Computed values

* NiAuSn8 (C222): PW91 DOS near E_F (about ±0.2 eV) 0.437 states/eV per atom
* BaMnSb2 (I4/mmm), +1.2% biaxial strain parallel to (100): DFT (LDA) highest spin magnetic moment among all atomic sites 3.841 Bohr magnetons [measured: BaMnSb2 (I4/mmm): ordered moment 3.95 μB (for Mn, at 4 K, by neutron diffraction, on a single crystal)]
* Al2AsP (R-3m): MACE-MPA-0 (machine-learned potential) lowest Γ-point phonon frequency excluding acoustic modes (imaginary reported as negative) 113.8 cm-1
* Cd2Sn2S3Se (Cm): PBE0 computed band gap E_g 1.20 eV
* Sc2Ge2Te5 (P-3m1), +1% biaxial strain parallel to (0001): rev-vdW-DF2 unit cell dimension a 4.212 Å, c 16.95 Å, density 5.569 g/cc, average nearest-neighbor distance 2.926 Å, min. Ge–1NN distance 2.972 Å, maximum distance from Ge to its first-shell neighbors 3.004 Å
* Zr6PdZn (Pm-3): DFT (PBEsol) volume per atom 19.8 A^3/atom
* hexagonal diamond silicon, uniaxial [1-100] strain of -1.2%: modified Tersoff (force field) volume per atom 19.9 A^3/atom [measured: unstrained Si (Fd-3m): volume 20.02 Å³/atom (diffraction)]
* cubic cadmium(II) sulfide (F-43m): DFT (PBE) harmonic average of the effective mass of holes over crystal directions 0.288 m0, arithmetic mean of the Voigt and Reuss shear moduli 17.73 GPa, polycrystalline Young's modulus (Hill) 47.98 GPa, elastic stiffness c11 67.61 GPa, elastic stiffness c12 47.74 GPa [measured: CdS (hexagonal, P63mc): shear modulus 15 GPa (polycrystal, 293 K), Young's modulus 42 GPa (polycrystal, 293 K); CdS (wurtzite, P63mc): hole mass 0.8 m_e]
* monoclinic BaBiO3 (C2/m): DFT (PBE) computed band gap E_g 0.20 eV
* InGaAlP3 (P3m1), [0001]–[11-20] shear strain: +1.5%: DFT (r2SCAN) strain-induced change in total energy 0.627 meV atom⁻¹, stress in shear 0.604 GPa
* Ga4NSb3 (Amm2), on the lattice of In4NSb3: DFT (LDA) average nearest-neighbor distance 2.379 Å
* AlB5N6 (P-62m), uniaxial [1-100] strain of -1.5%: PET-OMat-S+D3(BJ) (machine-learned potential) strain-induced change in total energy 4.447 meV atom⁻¹, axial stress under uniaxial loading (tensile positive) -10.06 GPa
* Sc2TaNbO8 (P2), +6.75% shear strain between [010] and [100]: DFT (r2SCAN) strain-induced change in total energy 12.31 meV atom⁻¹, stress in shear 4.987 GPa
* NdFe6Si6 (P6/mmm): DFT (PBE) unit cell dimension a 4.973 Å, c 7.907 Å
* zirconium diselenide, two-dimensional structure, uniaxial Δa/a_0 = -1.2%, with a the shortest lattice vector: PBE0@PBE electron affinity χ 4.44 eV
* molybdenum diselenide, two-dimensional structure, uniaxial ΔL/L_0 = -1.2% along the in-plane direction orthogonal to a shortest lattice vector: GFN1-xTB (tight binding) strain-induced change in total energy 1.113 meV atom⁻¹, in-plane uniaxial stress (+ tensile, − compressive) -0.924 N/m
* cubic CsPbBr3 (Pm-3m), +0.75% shear strain between [001] and [110]: DFT (PBEsol) harmonic average of the effective mass of holes over crystal directions 0.137 m0, strain-induced change in total energy 0.028 meV atom⁻¹, stress in shear 0.030 GPa [measured: unstrained CsPbBr3 (Pnma): hole mass 0.24 m_e (single crystal, angle-resolved photoelectron spectroscopy)]
* ScTi2FeO6 (R3): DFT (PBEsol) DOS near E_F (about ±0.2 eV) 0.376 states/eV per atom, spin polarization P close to the Fermi level -99.47 %, highest spin magnetic moment among all atomic sites 3.405 Bohr magnetons
* Zn3Au3GaSb (R3m): DFT (PBEsol) volume per atom 17.8 A^3/atom
* YLuTa2O8 (P2): DFT (PBE) m_e* 1.83 m0
* Na2H4NiSe2O10 (P-1): MACE-MPA-0 (machine-learned potential) volume per atom 11.3 A^3/atom
* Sr2HfTiO6 (Amm2), -3% biaxial strain in the (001) plane: revPBE (remark: doubtful) m_e* 2.54 m0
* Ti3GeO8 (P3m1): DFT (PBEsol) m_e* 1.33 m0
* Pt3Ni5Ge2Si2 (P3m1): DFT (PBEsol) volume per atom 12.9 A^3/atom
* ZrTi3O8 (C222), -1.5% uniaxial strain along [001]: DFT (PBEsol) (remark: doubtful) harmonic average of the effective mass of holes over crystal directions 2.425 m0
* Sn2HfTiO6 (I4mm), 8 GPa: PET-OMat-S (machine-learned potential) volume per atom 12.8 A^3/atom
* TaNb2P3 (Cc): BLYP volume per atom 16.8 A^3/atom
* SnGeBi4Te8, two-dimensional structure: HSE06@PBE (remark: doubtful) ionization energy 5.40 eV
* cubic strontium stannate: TPSS formation enthalpy -2.27 eV per atom
* CaBaHfZrO6 (Pm), +3% uniaxial strain along [100]: DFT (r2SCAN) unit cell dimension a 6.019 Å, unit cell dimension b 4.095 Å, c 5.824 Å, density 6.285 g/cc, average nearest-neighbor distance 2.148 Å, min. O–1NN distance 2.008 Å
* tungsten disulphide (P63/mmc): r2SCAN+rVV10 volume per atom 18.1 A^3/atom [measured: volume 17.68 Å³/atom (diffraction)]
* CsK3Hg4Sb4 (P2/m), +1.5% uniaxial strain along [100]: DFT (PBE) (remark: doubtful) strain-induced change in total energy 0.713 meV atom⁻¹